{"formula": "Ge5S2Se3", "sg": "#12", "xc": "GGA-PBE", "volume [Å^3/atom]": 22}
{"formula": "WMoSe4", "sg": "#187", "case": "(0001) plane strained biaxially by +1.6%, remaining dimensions unchanged", "xc": "GFN1-xTB (tight binding)", "m_e* [m_e]": 0.96}
{"formula": "Ru2Cu", "sg": "#123", "xc": "GGA-PBE", "electronic DOS in a window of about ±0.2 eV centered on the Fermi energy [states/eV per atom]": 1.526, "average electron speed at the Fermi level [10⁵ m/s]": 3.729}
{"formula": "Cs2Ag8Te3Se3", "sg": "Pmm2", "xc": "GGA-PBEsol", "unit-cell edge length a [Å]": 4.384, "unit-cell parameter b [Å]": 10.76, "lattice parameter c [Å]": 8.854, "theoretical density [g/cm^3]": 6.955, "nearest-neighbor distance averaged over all atoms [Å]": 2.806}
{"formula": "CdGeO2", "sg": "P4mm", "xc": "rev-vdW-DF2", "remark": "doubtful: the cell is unstable against strain in DFT", "C11 [GPa]": -33.35, "C12 [GPa]": 150.4, "C13 [GPa]": 29.15, "C33 [GPa]": 28.14, "C44 [GPa]": -37.01}
{"formula": "4H-ZnS", "sg": "P63mc", "case": "started as P63mc (form 1)", "xc": "Stillinger-Weber (force field)", "bulk modulus [GPa]": 80, "measured": "ZnS (phase not stated): bulk modulus = 77.1 GPa"}
{"formula": "In2Ga4Se3S3", "case": "nanosheet", "xc": "r2SCAN+D3(BJ)", "m_e* [m_e]": 0.25}
{"formula": "InGaCl2Br2", "sg": "#12", "case": "(100) biaxial strain, ε = -2%", "xc": "rev-vdW-DF2", "volume [Å^3/atom]": 27}
{"formula": "La2ScAlO6", "sg": "I4/m", "case": "+0.8% biaxial strain in the (001) plane", "xc": "r²SCAN", "volume [Å^3/atom]": 12}
{"formula": "ReSSe", "sg": "#160", "xc": "rev-vdW-DF2", "electronic DOS in a window of about ±0.2 eV centered on the Fermi energy [states/eV per atom]": 0.761, "average electron speed at the Fermi level [10⁵ m/s]": 3.198, "arithmetic mean of the Voigt and Reuss shear moduli [GPa]": 22.59, "Young's modulus (Voigt–Reuss–Hill average) [GPa]": 58.65, "C11 [GPa]": 130.8, "C12 [GPa]": 9.13}
{"formula": "BaPbHf2O6", "sg": "#25", "case": "under uniaxial strain of +2.4% in the [001] direction", "xc": "MACE-MPA-0+D3(BJ) (machine-learned potential)", "ΔE vs. the undeformed cell [meV atom⁻¹]": 5.292, "uniaxial normal stress (compression negative) [GPa]": 4.455}
{"formula": "Ga2TeS", "sg": "#46", "case": "(001) plane strained biaxially by +1.5%, remaining dimensions unchanged", "xc": "GGA-PBE", "ΔE vs. the undeformed cell [meV atom⁻¹]": 2.003, "avg. in-plane stress (+ = tension) [GPa]": 0.913}
{"formula": "Zn4Se2STe", "sg": "#6", "case": "(010) biaxial strain, ε = -0.75%", "xc": "PBE+D4", "hole effective mass (harmonic mean over directions) [m_e]": 0.249}
{"formula": "In4PAs2Sb", "sg": "#121", "xc": "GGA-PBE", "remark": "without LO-TO splitting", "ω_max(Γ) [cm^-1]": 288}
{"formula": "MnFeNi6", "sg": "#123", "xc": "GGA-PBEsol", "electronic DOS in a window of about ±0.2 eV centered on the Fermi energy [states/eV per atom]": 0.762, "spin polarization P close to the Fermi level [%]": -36.13, "largest atomic spin magnetic moment [μB]": 3.213}
{"formula": "TaPtS3Se", "case": "nanosheet, in-plane strain: +2%, biaxial", "xc": "r²SCAN", "electronic DOS in a window of about ±0.2 eV centered on the Fermi energy [states/eV per atom]": 0.628}
{"formula": "HfZr", "sg": "#187", "xc": "TPSS", "electronic DOS in a window of about ±0.2 eV centered on the Fermi energy [states/eV per atom]": 0.916, "average electron speed at the Fermi level [10⁵ m/s]": 3.350}
{"formula": "ScCoSn", "sg": "#62", "xc": "GGA-PBE", "largest atomic spin magnetic moment [μB]": 0.000}
{"formula": "δ-NbN", "case": "fixed ZrN cell", "xc": "PET-OMat-S (machine-learned potential)", "aggregate compressional wave velocity V_P [km/s]": 6.272, "transverse elastic wave velocity in the polycrystal [km/s]": 3.132, "θ_D from the mean sound velocity [K]": 455.2, "measured": "unstrained NbN (Fm-3m): Debye temperature = 363 K (calorimetric, heat capacity); unstrained NbN (hexagonal epsilon-NbN, P63/mmc): longitudinal speed of sound = 8.77 km/s (ceramic, 300 K, ultrasonic interferometry), transverse speed of sound = 4.91 km/s (ceramic, 300 K, ultrasonic interferometry)"}
{"formula": "PbMn5SeTe5", "sg": "P3m1", "xc": "GGA-PBE", "theoretical density [g/cm^3]": 5.010, "nearest-neighbor distance averaged over all atoms [Å]": 2.733, "unit-cell edge length a [Å]": 4.466, "lattice parameter c [Å]": 23.01, "⟨d⟩ from the Mn site to its 4 NNs [Å]": 2.722}
{"formula": "CsRbCl2", "sg": "#123", "xc": "GGA-PBEsol", "m_e* [m_e]": 0.38}
{"formula": "monoclinic Na2CO3", "case": "[001] axis strained by +3%, remaining dimensions unchanged", "xc": "mBJ", "m_e* [m_e]": 3.55}
{"formula": "YInSi2O7", "sg": "C2", "xc": "r²SCAN", "volume [Å^3/atom]": 12}
{"formula": "InBPAs", "sg": "#160", "xc": "GGA-PBEsol", "unit-cell edge length a [Å]": 3.740, "lattice parameter c [Å]": 19.01, "theoretical density [g/cm^3]": 5.008, "nearest-neighbor distance averaged over all atoms [Å]": 2.141}
{"formula": "SiGe", "sg": "P21/m", "case": "+1.2% biaxial strain in the (001) plane", "xc": "GGA-PBE", "volume [Å^3/atom]": 23}
{"formula": "Ga4TeSe3", "sg": "#156", "case": "shear strain of +2.25% between the [1-100] and [0001] directions", "xc": "PET-OMat-S+D3(BJ) (machine-learned potential)", "ΔE vs. the undeformed cell [meV atom⁻¹]": 0.347, "shear stress [GPa]": 0.195}
{"formula": "SrZrO3", "sg": "#99", "xc": "GGA-PBEsol", "enthalpy of formation [eV atom⁻¹]": -3.3, "measured": "SrZrO3 (Pnma): formation enthalpy = -1767.3 kJ/mol, or -3.6634 eV/atom (298 K)"}
{"formula": "Mg5STe4", "sg": "#160", "xc": "LAK", "m_e* [m_e]": 0.30}
{"formula": "W4Se7Te", "sg": "#8", "case": "(100) biaxial strain, ε = -2.4%", "xc": "GFN1-xTB (tight binding)", "calculated smallest valence-to-conduction band gap at the same k-point [eV]": 1.194}
{"formula": "RhCd2", "sg": "#123", "case": "(001) biaxial strain, ε = -0.8%", "xc": "GGA-PBEsol", "lowest zone-centre optic mode frequency (negative when imaginary) [cm^-1]": 81.96}
{"formula": "Fe13Si3", "sg": "Pm-3m", "xc": "SevenNet-0 (machine-learned potential)", "arithmetic mean of the Voigt and Reuss shear moduli [GPa]": 53.58, "Young's modulus (Voigt–Reuss–Hill average) [GPa]": 145.8, "C11 [GPa]": 197.6, "C12 [GPa]": 162.1, "C44 [GPa]": 107.5, "ν (Hill average)": 0.360}
{"formula": "TiPtSiGe", "sg": "Pmn21", "case": "+1% uniaxial strain along [100]", "xc": "r²SCAN", "longest Ge bond length in the first coordination shell [Å]": 2.695, "average transverse strain [%]": -0.332}